First-principles data

At the r2SCAN meta-GGA level, ZnMoF6 in P4/mmm (P4/mmm order with 67% unlike pairs) shows a density of 3.586 g/cm³ and a mean distance to the nearest neighbour of 1.953 Å.
At the MS0 level, Sn3In2Cu3 in R-3m (remark: doubtful: it includes the strain energy of another functional's geometry) shows a formation energy of 0.2 eV per atom.
According to HSE12, NiAs-type niobium monosulfide in P6_3/mmc (-1.5% uniaxial deformation along [1-100]) has a density of states within about 0.2 eV of the Fermi level of 0.482 states/eV per atom, a mean Fermi velocity of 7.458 10⁵ m/s, an energy relative to the unstrained cell of 2.166 meV/atom and a uniaxial stress, positive in tension of -3.063 GPa.
According to r2SCAN meta-GGA, In2Ga3As2Bi3 in Imm2 (-1.5% isotropic strain within the (001) plane) has a volume of 30 Å³ per atom.
At the r2SCAN meta-GGA level, Ta4WCr3N4 in Amm2 shows a volume of 11 Å³ per atom.
According to DFT (PBEsol), AlCuNi in Imma (under 3 GPa) has a density of states within about 0.2 eV of the Fermi level of 0.493 states/eV per atom.
According to DFT (PBEsol), Zr3AlC in Pm-3m has a volume of 18 Å³ per atom.
According to DFT (PBEsol), NiAs-type titanium monotelluride in P6_3/mmc (under 3 GPa) has a volume of 20 Å³ per atom. In the lab, TiTe (P63/mmc) at ambient pressure shows a volume of 20.34 Å³/atom (diffraction).
According to TASK, lead metastannate (PbSnO3) in R3c has a median energy of the optical transitions of 8.233 eV.
According to HSE06 hybrid DFT, NiAlCl6 in C2/m (+4.5% biaxial strain in the (100) plane, other dimensions held) has a largest spin moment on one atom of 1.066 μB.
At the GW (G0W0@HSE06) level, orthorhombic calcium zirconate (under 8 GPa) shows a calculated band gap of 6.4 eV.
According to WC, CoFe2Mn3 in Pm (remark: doubtful: it includes the strain energy of another functional's geometry) has a formation energy of 0.1 eV per atom.
According to DFT-LDA, In3MnSr in Pm-3m (+2% uniaxial deformation along [001]) has a largest spin moment on one atom of 2.032 μB, an energy relative to the unstrained cell of 4.783 meV/atom and a uniaxial stress, positive in tension of 2.995 GPa.
According to DFT-LDA, NiCa2N2 in C2/m (+1% uniaxial deformation along [010]) has a density of states within about 0.2 eV of the Fermi level of 0.412 states/eV per atom.
According to r2SCAN meta-GGA, AlAg2Ca3 in P4/mmm has a formation energy of -0.3 eV per atom.
According to PET-MAD-S 1.6 (machine-learned potential), SrRaO4 in C2/m (under 12 GPa) has a volume of 14 Å³ per atom.
According to r2SCAN meta-GGA, KTaO3 in Pm-3m (started as P4mm) has a volume of 13 Å³ per atom. When KTaO3 (Pm-3m) is measured, the volume is 12.69 Å³/atom (298 K, diffraction).
According to mBEEF, MgSr2H6 in P-3m1 (-1% uniaxial deformation along [11-20]) has a volume of 13 Å³ per atom.
At the MACE-MPA-0 (machine-learned potential) level, Ag2Sb2MnSe6 in C2 (ordered, space group C2, 44% unlike pairs) shows a formation energy of -0.3 eV per atom.
According to HSE06 hybrid DFT, Zn3SeTe2 in C222 (-1.5% isotropic strain within the (001) plane) has an electron effective mass of 0.10 electron masses.
According to MACE-MPA-0 (machine-learned potential), Cd7ZnSeTe7 in R3m has a lowest optical phonon at the zone centre (negative if imaginary) of 14.04 cm⁻¹.
At the DFT-LDA level, SnInCu in P4/nmm shows a density of states within about 0.4 eV of the Fermi level of 0.355 states/eV per atom.
At the r2SCAN meta-GGA level, Au2SrBa3O in C2/m shows a shortest distance from Sr to its first shell of neighbours of 2.492 Å and a longest distance from Sr to its first shell of neighbours of 2.492 Å.
At the DFT (PBEsol) level, ZnMnIn2F6 in Fm-3m shows an electron effective mass of 0.42 electron masses.